Benchmark for NdPd2Si2 (I4/mmm)

Lattice constant c: calculated: DFT-PBEsol 10.04 Å | measured: 9.891 Å (powder, diffraction)
Lattice constant a: calculated: DFT-PBEsol 4.137 Å | measured: 4.203 Å (powder, diffraction)